Simulation summary

| formula | symmetry | case | theory | remark | result | lab value |
|---|---|---|---|---|---|---|
| Nb3Ga | Pm-3m | - | r2SCAN meta-GGA | - | density 8.440 g/cm³; mean distance to the nearest neighbour 2.894 Å; lattice constant a 4.093 Å; mean distance from the Ga site to its 12 nearest neighbours 2.894 Å | - |
| Ag2AuSn | Fm-3m | - | DFT (PBEsol) | - | density 11.94 g/cm³; mean distance to the nearest neighbour 2.884 Å; lattice constant a 6.661 Å; mean distance from the Au site to its 8 nearest neighbours 2.884 Å | - |
| rock-salt GeS | - | - | DFT (PBEsol) | - | density 4.577 g/cm³; mean distance to the nearest neighbour 2.668 Å; lattice constant a 5.336 Å; mean distance from the S site to its 6 nearest neighbours 2.668 Å | GeS (amorphous): density 3.31 g/cm³ |
| CuAl4 | Ccce | - | DFT (PBEsol) | - | density 3.445 g/cm³; mean distance to the nearest neighbour 2.442 Å; lattice constant a 5.522 Å; lattice constant b 10.86 Å; lattice constant c 5.516 Å; mean distance from the Cu site to its 8 nearest neighbours 2.464 Å | - |
| Al2PAs | R3m | - | DFT (PBEsol) | - | density 3.057 g/cm³; mean distance to the nearest neighbour 2.395 Å | - |
| TlAlF4 | P4/mmm | - | DFT (PBEsol) | - | density 6.075 g/cm³; mean distance to the nearest neighbour 1.987 Å; lattice constant a 3.646 Å; lattice constant c 6.319 Å; shortest distance from Tl to another atom 2.922 Å | density 6.09 g/cm³ (tetragonal), a = 3.616, c = 6.366 Å (TlAlF4 type) |
| WSiC2 | P3m1 | P3m1 order with 38% unlike pairs | r2SCAN meta-GGA | - | density 8.457 g/cm³; mean distance to the nearest neighbour 1.928 Å; lattice constant a 3.098 Å; lattice constant c 22.30 Å | - |
| Pt | Im-3m | - | r2SCAN meta-GGA | - | density 20.92 g/cm³; mean distance to the nearest neighbour 2.719 Å; lattice constant a 3.140 Å; shortest distance from Pt to another atom 2.719 Å | Pt (native platinum, Fm-3m): density 21.45 g/cm³ |
| Ge2SSe | R-3m | - | DFT (PBE) | - | density 4.980 g/cm³; mean distance to the nearest neighbour 2.756 Å; lattice constant a 3.925 Å; lattice constant c 19.22 Å; mean distance from the Ge site to its 6 nearest neighbours 2.775 Å | - |
| B2 NiSi | Pm-3m | - | DFT (PBEsol) | - | density 6.519 g/cm³; mean distance to the nearest neighbour 2.430 Å; lattice constant a 2.806 Å; mean distance from the Si site to its 8 nearest neighbours 2.430 Å | NiSi (orthorhombic, Pnma): density 5.97 g/cm³ (calculated from X-ray lattice constants) |
| SnGeO2 | Pmn21 | - | rev-vdW-DF2 | - | density 5.110 g/cm³; mean distance to the nearest neighbour 2.020 Å; lattice constant a 3.237 Å; lattice constant b 9.864 Å; lattice constant c 4.546 Å; mean distance from the O site to its 3 nearest neighbours 2.057 Å | - |
| SnZrSi2O8 | I-4m2 | - | DFT (PBEsol) | - | density 5.028 g/cm³; mean distance to the nearest neighbour 1.716 Å; lattice constant a 6.573 Å; lattice constant c 6.024 Å; mean distance from the Zr site to its 4 nearest neighbours 2.111 Å | - |
| zinc-blende GaBi | - | - | DFT (PBEsol) | - | density 7.292 g/cm³; mean distance to the nearest neighbour 2.742 Å; lattice constant a 6.332 Å; mean distance from the Bi site to its 4 nearest neighbours 2.742 Å | - |
| Ag5PdSn2 | Pmm2 | - | r2SCAN meta-GGA | - | density 10.04 g/cm³; mean distance to the nearest neighbour 2.880 Å; lattice constant a 4.764 Å; lattice constant b 5.868 Å; lattice constant c 5.223 Å; mean distance from the Pd site to its 12 nearest neighbours 2.946 Å | - |
| AlN | Fm-3m | -4.5% biaxial strain in the (110) plane | r2SCAN meta-GGA | - | density 4.445 g/cm³; mean distance to the nearest neighbour 1.931 Å; shortest distance from N to its first shell of neighbours 1.931 Å; longest distance from N to its first shell of neighbours 1.993 Å; strain normal to the (110) plane 1.477 % | unstrained AlN (P63mc): density 3.257 g/cm³ |
| Sn2STe | P4/mmm | - | DFT (PBE) | - | density 5.620 g/cm³; mean distance to the nearest neighbour 3.084 Å; lattice constant a 4.361 Å; lattice constant c 6.170 Å; mean distance from the Sn site to its 6 nearest neighbours 3.084 Å | - |
| SnGe4S5 | Cm | - | DFT (PBEsol) | - | density 4.663 g/cm³; mean distance to the nearest neighbour 2.563 Å; lattice constant a 6.624 Å; lattice constant b 19.15 Å; lattice constant c 3.873 Å; β of the conventional cell 124.3 ° | - |
| MgRu2 | Fd-3m | - | DFT (PBEsol) | - | density 8.044 g/cm³; mean distance to the nearest neighbour 2.694 Å; lattice constant a 7.205 Å; mean distance from the Ru site to its 6 nearest neighbours 2.547 Å | - |
| CaF2 | Fm-3m | uniaxial [110] strain of -0.75% | r2SCAN meta-GGA | - | density 3.210 g/cm³; mean distance to the nearest neighbour 2.352 Å; shortest distance from Ca to its first shell of neighbours 2.352 Å; longest distance from Ca to its first shell of neighbours 2.364 Å; mean transverse strain 0.235 % | unstrained CaF2 (fluorite, Fm-3m): density 3.2 g/cm³ (colorless) |
| LaHfNO2 | Pmma | - | r2SCAN meta-GGA | - | density 8.548 g/cm³; mean distance to the nearest neighbour 2.152 Å; lattice constant a 5.942 Å; lattice constant b 3.978 Å; lattice constant c 5.974 Å; mean distance from the Hf site to its 6 nearest neighbours 2.085 Å | - |
| CoPdSi4 | R-3m | - | r2SCAN meta-GGA | - | density 5.465 g/cm³; mean distance to the nearest neighbour 2.325 Å; lattice constant a 3.841 Å; lattice constant c 39.61 Å; mean distance from the Pd site to its 8 nearest neighbours 2.478 Å | - |
| La2TiRuO6 | P4/mmm | - | DFT (PBEsol) | - | density 7.218 g/cm³; mean distance to the nearest neighbour 2.090 Å; lattice constant a 3.947 Å; lattice constant c 7.720 Å; mean distance from the Ru site to its 6 nearest neighbours 1.974 Å | - |
| Mg4Hf2SnSiN8 | P1 | - | DFT (PBE) | - | density 5.567 g/cm³; mean distance to the nearest neighbour 1.976 Å; lattice constant a 5.269 Å; lattice constant b 5.879 Å; lattice constant c 6.866 Å; mean distance from the Hf site to its 4 nearest neighbours 2.060 Å | - |
| double perovskite Ba2FeMoO6 | Fm-3m | - | DFT (PBE) | - | density 6.464 g/cm³; mean distance to the nearest neighbour 2.157 Å; lattice constant a 8.127 Å; mean distance from the Fe site to its 6 nearest neighbours 2.104 Å | a = 8.07 Å (cubic double perovskite) |
| Ni | P6/mmm | - | DFT (PBEsol) | - | density 9.197 g/cm³; mean distance to the nearest neighbour 2.305 Å; lattice constant a 3.927 Å; lattice constant c 2.380 Å; shortest distance from Ni to another atom 2.267 Å | Ni (Fm-3m): density 8.9 g/cm³ (fibre) |
| Y4SbO4Cl | P2/m | - | DFT (PBE) | - | density 5.186 g/cm³; mean distance to the nearest neighbour 2.412 Å; lattice constant a 6.697 Å; lattice constant b 3.888 Å; lattice constant c 7.096 Å; β of the conventional cell 91.15 ° | - |
| CdGeSTe | R3m | - | r2SCAN meta-GGA | - | density 5.625 g/cm³; mean distance to the nearest neighbour 2.688 Å; lattice constant a 4.107 Å; mean distance from the Ge site to its 6 nearest neighbours 2.974 Å | - |
| TiSiO4 | P2 | at 5 GPa | r2SCAN meta-GGA | - | density 2.827 g/cm³; mean distance to the nearest neighbour 1.681 Å; shortest distance from Si to its first shell of neighbours 1.609 Å; longest distance from Si to its first shell of neighbours 1.635 Å; change in volume -15.86 % | - |
| SrIn2Si2 | I4/mmm | - | r2SCAN meta-GGA | - | density 5.069 g/cm³; mean distance to the nearest neighbour 2.776 Å; lattice constant a 5.002 Å; lattice constant c 9.777 Å; mean distance from the In site to its 4 nearest neighbours 2.794 Å | - |
| TiVC2 | P4/mmm | - | DFT (PBEsol) | - | density 5.500 g/cm³; mean distance to the nearest neighbour 2.093 Å; lattice constant a 2.977 Å; lattice constant c 4.185 Å; mean distance from the V site to its 6 nearest neighbours 2.101 Å | - |
| KNaS | Pnma | - | DFT (PBEsol) | - | density 2.130 g/cm³; mean distance to the nearest neighbour 2.921 Å; lattice constant a 7.707 Å; lattice constant b 4.578 Å; lattice constant c 8.320 Å; mean distance from the S site to its 9 nearest neighbours 3.065 Å | a = 7.703, b = 4.604, c = 8.293 Å (cell quoted from ICSD 62658, on the paper's own axes) |
| PdMn | P4/mmm | - | DFT (PBEsol) | doubtful: the run may have ended in a false, metastable or unconverged electronic or spin state | density 9.608 g/cm³; mean distance to the nearest neighbour 2.671 Å; lattice constant a 2.773 Å; lattice constant c 3.626 Å; mean distance from the Pd site to its 12 nearest neighbours 2.705 Å | a = 2.877, c = 3.585 Å (diffraction) |